Formula & Symmetry & Case & Theory & Remark & Result & lab value \\
\hline
NbSe2 & - & two-dimensional (2D) nanosheet, -2.4% in-plane uniaxial strain perpendicular to the shortest lattice vector & PBEsol & - & mean density of states in a window of roughly ±0.2 eV centred on EF 0.860 states/eV per atom; E(ε) − E(0) 5.126 meV/atom; 2D uniaxial stress σ (positive in tension) -1.935 N/m & - \\
Zr3Si3N8 & C2 & P = 8 GPa & PBEsol & - & computed bandgap 1.45 eV & - \\
TiNbO4 & I-4m2 & +2.4% (001) biaxial strain, out-of-plane dimension fixed & rSCAN & - & computed bandgap 0.00 eV & - \\
Co3Pt3Ni2 & R3m & - & PBE & - & heat of formation 0.03 eV per atom & - \\
Pt2GeSi & P4/mmm & P = 8 GPa & rSCAN & - & mean density of states in a window of roughly ±0.2 eV centred on EF 0.441 states/eV per atom; mean Fermi velocity ⟨vF⟩ 7.019 10⁵ m/s & - \\
antiperovskite ZnCo3C & - & ferromagnetic configuration & AM05 & - & net magnetization 0.14 μB/atom & - \\
Ti2CuAl & Pmmm & - & PET-MAD-S 1.6 (machine-learned potential) & - & atomic volume 14.9 Å^3/atom & - \\
cubic Y2O3 & Ia-3 & -2% biaxial strain in the (001) plane & PET-OMAD-S (machine-learned potential) & - & atomic volume 14.3 Å^3/atom & unstrained Y2O3 (Ia-3): volume = 14.87 Å³/atom (diffraction) \\
MgSnAs2 & R3m & uniaxial strain ε = +0.75% along [11-20] & PET-MAD-S 1.6 (machine-learned potential) & - & atomic volume 27.9 Å^3/atom & - \\
alpha-PbO2-type SnO2 & Pbcn & +2% biaxial strain in the (010) plane & PBEsol & without LO-TO splitting & highest phonon wavenumber at q = 0 (without LO–TO splitting) 694 cm^-1 & unstrained SnO2 (rutile, P42/mnm): highest zone-centre phonon = 782 cm⁻¹ (single crystal, B2g) \\
MoVTe4 & - & sheet & PBE & doubtful & a 3.557 Å; b-axis length 6.176 Å; average distance from each atom to its closest neighbor 2.706 Å; thickness d from the bottommost to the topmost atom 3.682 Å & - \\
HfN & Fm-3m & on the lattice of TiN & PBE & - & K0 555 GPa & unstrained HfN (rock salt, Fm-3m): bulk modulus = 306 GPa (from single-crystal elastic constants) \\
Zn4TeSe2S & P-42m & - & Stillinger-Weber (force field) & - & Hill-averaged shear modulus GH 33.17 GPa; polycrystalline Young's modulus (Hill) 86.84 GPa; elastic modulus C11 108.3 GPa; elastic modulus C12 56.08 GPa; elastic modulus C13 59.91 GPa; elastic modulus C33 113.5 GPa & - \\
WNbCSi & R3m & +3.6% isotropic strain within the (0001) plane & r²SCAN & - & a 3.242 Å; c-axis length 18.44 Å; ρ_calc 9.402 g/cc; average distance from each atom to its closest neighbor 2.288 Å; minimum distance from Si to its nearest neighbors 2.647 Å; maximum distance from Si to its first-shell neighbors 3.242 Å & - \\
chalcopyrite ZnSnP2 & I-42d & - & PBEsol & - & a 5.622 Å; c-axis length 11.28 Å; ρ_calc 4.583 g/cc; average distance from each atom to its closest neighbor 2.400 Å & a = 5.65, c = 11.3 Å (chalcopyrite, 298 K), density = 4.52 g/cm³ (chalcopyrite, 298 K, X-ray) \\
YAl2Si2 & P-3m1 & at 4 GPa & PBEsol & without LO-TO splitting & highest phonon wavenumber at q = 0 (without LO–TO splitting) 405 cm^-1 & - \\
PtCo3GeSi3 & Pm & - & r²SCAN & doubtful: it includes the strain energy of another functional's geometry & heat of formation -0.40 eV per atom & - \\
NbTaP2 & P-6m2 & uniaxial strain ε = -3% along [1-100] & PBE & - & average lateral strain 0.800 % & - \\
PbMnCl6 & Pmma & - & vdW-DF-cx & - & largest atomic spin magnetic moment 3.729 Bohr magnetons & - \\
TaVSe5 & P2/m & - & AM05 & - & atomic volume 27.3 Å^3/atom & - \\
MgCdTe2 & P4/mmm & -0.5% uniaxial strain along [001] & PBEsol & without LO-TO splitting & highest phonon wavenumber at q = 0 (without LO–TO splitting) 170 cm^-1 & - \\
ZrSnS2Se2 & - & two-dimensional (2D) nanosheet, +2% in-plane biaxial strain & PBEsol & - & E(ε) − E(0) 6.520 meV/atom; mean normal membrane stress (tension positive) 1.317 N/m & - \\
Mn3Ta4O12F2 & R-3m & - & r²SCAN & - & net magnetization 0.71 μB/atom & - \\
MnFe3 & P-6m2 & - & r²SCAN & - & heat of formation 0.61 eV per atom & - \\
GaS & - & sheet, +1.6% uniaxial strain in its plane, at right angles to a shortest lattice vector, other dimensions held & PET-OMat-S (machine-learned potential) & - & E(ε) − E(0) 1.804 meV/atom; 2D uniaxial stress σ (positive in tension) 1.231 N/m & - \\
Li2CoCuO4 & I-4m2 & - & PET-OMat-S (machine-learned potential) & without LO-TO splitting & highest phonon wavenumber at q = 0 (without LO–TO splitting) 540 cm^-1 & - \\
WMoPt3Al7 & P312 & - & MACE-MPA-0 (machine-learned potential) & - & heat of formation -0.44 eV per atom & - \\
Zn6PAs3 & R-3m & - & LDA & - & heat of formation 0.06 eV per atom & - \\
InGaTeSe & P2/m & uniaxial strain ε = -0.8% along [001] & r²SCAN & - & maximum distance from Se to its first-shell neighbors 3.158 Å; average lateral strain 0.216 % & - \\
hcp Sn & P6_3/mmc & P = 3 GPa & PBE & - & atomic volume 26.2 Å^3/atom & Sn (I41/amd) at ambient pressure: volume = 27.06 Å³/atom (298 K, diffraction) \\
AlIn4GaTe3Se3 & - & two-dimensional (2D) nanosheet, -0.75% in-plane biaxial strain & rSCAN & - & computed bandgap 2.04 eV & - \\
B1 CaTe & - & - & GW (G0W0 from PBE) & - & computed smallest valence-to-conduction band gap at the same k-point 3.911 eV & - \\